First-principles data

Crystal & Space group & measured & Method & Remark & Result \\
\hline
CaGa7 & Fm-3m & - & DFT (PBEsol) & - & total magnetic moment per atom 0.00 μ_B/atom \\
Zn3WO6 & R3 & - & r2SCAN+U & - & mass per unit volume 7.36 g/cm³; energy above the convex hull of competing phases 58 meV/atom \\
GePtZn & Pnma & - & r2SCAN meta-GGA & - & mass per unit volume 11.61 g/cm³; energy of cohesion 4.02 eV/atom; total DOS at the Fermi energy 0.239 per eV per atom \\
TaPt2Zn & I4/mmm & - & r2SCAN meta-GGA & - & cell volume per atom 15.3 Å3/atom \\
α-quartz-type BeF$_2$ & - & - & r2SCAN meta-GGA & - & total magnetic moment per atom 0.00 μ_B/atom \\
Cl$_4$FInZr & C2/m & - & HSE06 hybrid DFT & - & calculated bandgap 3.17 eV \\
langasite-type Ba$_3$Ga$_3$O$_{14}$Si$_2$Ta & - & - & r2SCAN meta-GGA & without LO-TO splitting & highest phonon wavenumber at q = 0 (without LO–TO splitting) 998 cm⁻¹ \\
PSnSr & P4/nmm & - & r2SCAN meta-GGA & - & mass per unit volume 4.58 g/cm³; energy above the convex hull of competing phases -25 meV/atom; energy of cohesion 3.69 eV/atom; total DOS at the Fermi energy 0.28 per eV per atom \\
Cu$_2$LiS$_4$Ta & P$\bar{4}$2m & - & r2SCAN meta-GGA & - & total magnetic moment per atom 0.00 μ_B/atom \\
Li$_3$O$_2$PS$_2$ & P2$_1$/c & - & r2SCAN+rVV10 & - & energy above the convex hull of competing phases 14 meV/atom \\
NaMg2TcN4 & Pmn21 & - & HSE06 hybrid DFT & - & calculated E$_g$ (direct) 3.09 eV \\
Ca$_2$InN & Cmcm & - & r2SCAN+rVV10 & - & α$_{sol}$ (flat surface) 52 %; −ε$_1$/ε$_2$ at 1550 nm 0.85; 1550 nm reflectivity 62 %; T$_{vis}$ (daylight, 10 nm thick film) 41 %; reflectance difference between polarizations at 1550 nm 53 points; intermediate-to-maximum principal plasma frequency ratio 0.69 \\
CuLaSeTe & Pmmn & - & r2SCAN meta-GGA & - & cell volume per atom 26.9 Å3/atom \\
AcBr$_3$ & Cmcm & - & r2SCAN+rVV10 & - & total magnetic moment per atom 0.00 μ_B/atom \\
NiYbZn & P$\bar{6}$2m & - & DFT (PBE) & - & cell volume per atom 17.8 Å3/atom \\
B$_4$CoNb$_2$ & C2/m & - & r2SCAN meta-GGA & - & cell volume per atom 9.4 Å3/atom \\
Ca2Au2Pb & P4/mbm & volume 24.72 Å³/atom (293 K, diffraction) & r2SCAN meta-GGA & - & cell volume per atom 24.9 Å3/atom \\
RaNbO3 & R-3m & - & r2SCAN meta-GGA & - & maximum magnetic moment on an individual atom 0.26 μB; saturation magnetization 0.05 T; Fermi-level spin polarization magnitude 87 %; ferromagnetic stabilization energy relative to the lowest competing magnetic order 5.1 meV per magnetic atom \\
ClNbO$_2$ & P2$_1$/m & - & r2SCAN+rVV10 & without LO-TO splitting & highest phonon wavenumber at q = 0 (without LO–TO splitting) 732 cm⁻¹ \\
LiBI4 & I-4 & - & r2SCAN+rVV10 & - & cell volume per atom 34.8 Å3/atom \\
AuLaY & Pnma & - & r2SCAN meta-GGA & - & ΔH$_f$ -0.64 eV/atom \\
MgNa$_2$S$_4$Ti & I$\bar{4}$ & - & r2SCAN meta-GGA & - & ΔH$_f$ -1.49 eV/atom \\
ScZrSi3 & Pmmn & - & r2SCAN meta-GGA & - & energy above the convex hull of competing phases 16 meV/atom; total DOS at the Fermi energy 0.45 per eV per atom \\
chalcopyrite InLiS$_2$ & - & InLiS2 (orthorhombic wurtzite-type (beta-NaFeO2 type), Pna21): linear thermal expansion coefficient 6.8 10⁻⁶/K (single crystal, along c, 293 K, absolute interferometric dilatometry) & r2SCAN, fully quasi-harmonic & - & mean linear thermal expansion coefficient at 300 K within the full quasi-harmonic approximation (r2SCAN) 10.7 ppm/°C \\